Task: estimate the GGA-PBE result for Al2BiScO6 (R3, no. 146) (+0.8% uniaxial strain parallel to [0001]).
Answer: lowest optical phonon at the zone centre (negative if imaginary) 128.7 cm⁻¹, mean electronic relative permittivity 5.216, long-wavelength refractive index (mean over directions) 2.284 and birefringence (extraordinary less ordinary index) -0.025

Task: estimate the PET-OMAD-S+D3(BJ) (machine-learned potential) result for YPbPI2 (P-6m2).
Answer: lowest optical phonon at the zone centre (negative if imaginary) -117.2 cm⁻¹

Task: estimate the PET-OMat-S (machine-learned potential) result for MoHf3N4 (Imm2, no. 44).
Answer: lowest optical phonon at the zone centre (negative if imaginary) 114.5 cm⁻¹

Q: What does PET-OMat-S (machine-learned potential) give for Nb6HfN7 (R-3m, no. 166)?
A: The lowest optical phonon at the zone centre (negative if imaginary) is 64.23 cm⁻¹.

Q: What does PET-MAD-S 1.6 (machine-learned potential) give for PbK2Br6 (P4/mnc, no. 128)?
A: The lowest optical phonon at the zone centre (negative if imaginary) is 15.34 cm⁻¹.

Q: What does GGA-PBEsol give for AlGaInSb3 (Imm2, no. 44) ([010], [100] shear strain component = +3%)?
A: The lowest optical phonon at the zone centre (negative if imaginary) is 41.21 cm⁻¹.

Task: estimate the PET-OMAD-S (machine-learned potential) result for cubic perovskite rubidium cadmium trichloride (cell parameters taken from CsCdCl3).
Answer: lowest optical phonon at the zone centre (negative if imaginary) 25.83 cm⁻¹

Q: What does PBE+D4 give for AlBP2 (P-6m2, no. 187)?
A: The lowest optical phonon at the zone centre (negative if imaginary) is -274.6 cm⁻¹.

Task: estimate the rigid-ion Morse (force field) result for Zn3SrO4 (R-3m, no. 166).
Answer: lowest optical phonon at the zone centre (negative if imaginary) 94.73 cm⁻¹

Q: What does LDA give for ZrGeTe (P4/nmm)?
A: The lowest optical phonon at the zone centre (negative if imaginary) is 95.88 cm⁻¹.

Task: estimate the GGA-PBE result for a sheet of GaTe (+0.8% biaxial strain in its plane).
Answer: lowest optical phonon at the zone centre (negative if imaginary) 43.30 cm⁻¹

Task: estimate the GGA-PBE result for Zr2LaNaO6 (Pmm2, no. 25).
Answer: lowest optical phonon at the zone centre (negative if imaginary) 51.14 cm⁻¹

Q: What does PET-OMAD-S (machine-learned potential) give for beta-elemental tin (-2.4% axial strain along [110] at fixed cross-section)?
A: The lowest optical phonon at the zone centre (negative if imaginary) is 42.66 cm⁻¹.

Q: What does PET-OMAD-S+D3(BJ) (machine-learned potential) give for epsilon-indium(II) selenide (P-6m2, no. 187) ((0001) in-plane biaxial strain of -2.4%)?
A: The lowest optical phonon at the zone centre (negative if imaginary) is 12.44 cm⁻¹.

Q: What does r²SCAN give for Sc2Ca2CAs2 (P-6m2, no. 187) (+2.4% uniaxial strain parallel to [0001])?
A: The lowest optical phonon at the zone centre (negative if imaginary) is 75.03 cm⁻¹.

Task: estimate the GGA-PBEsol result for a two-dimensional (2D) nanosheet of BiSbTe3 (both in-plane lattice constants changed by +1%).
Answer: lowest optical phonon at the zone centre (negative if imaginary) 41.69 cm⁻¹

Q: What does MACE-MPA-0 (machine-learned potential) give for Mg2H2SiO5 (Imm2, no. 44)?
A: The lowest optical phonon at the zone centre (negative if imaginary) is 84.32 cm⁻¹.

Task: estimate the r²SCAN result for IrMoSi (F-43m, no. 216) (cell parameters taken from MoCoSi).
Answer: lowest optical phonon at the zone centre (negative if imaginary) 332.1 cm⁻¹

Q: What does GGA-PBEsol give for cubic perovskite potassium metaniobate?
A: The lowest optical phonon at the zone centre (negative if imaginary) is -191.8 cm⁻¹, the mean electronic relative permittivity is 6.493, the long-wavelength refractive index (mean over directions) is 2.548 and the birefringence (extraordinary less ordinary index) is 0.000.
Experiment gives KNbO3 (Pm-3m) an electronic permittivity of 4.69. Experiment gives KNbO3 (Amm2) a refractive index of 2.3. Experiment gives KNbO3 (orthorhombic, Amm2) a size of the birefringence of 0.1789 (single crystal, at 532 nm).

Q: What does EAM (force field) give for B11 AgTi (P4/nmm, no. 129) (+1.5% axial strain along [100] at fixed cross-section)?
A: The lowest optical phonon at the zone centre (negative if imaginary) is 80.56 cm⁻¹.

Q: What does PET-OMat-S+D3(BJ) (machine-learned potential) give for ordered W0.25Mo0.75S2 (Imm2, no. 44)?
A: The lowest optical phonon at the zone centre (negative if imaginary) is 26.24 cm⁻¹.

Task: estimate the GGA-PBEsol result for GaAlNP (P3m1).
Answer: lowest optical phonon at the zone centre (negative if imaginary) 114.7 cm⁻¹

Task: estimate the r²SCAN result for ordered GeSe0.5Te0.5 (P4/mmm, no. 123) (under 2 GPa pressure).
Answer: lowest optical phonon at the zone centre (negative if imaginary) -118.6 cm⁻¹

Task: estimate the SevenNet-l3i5 (machine-learned potential) result for Cd2HgF6 (Immm).
Answer: lowest optical phonon at the zone centre (negative if imaginary) 72.18 cm⁻¹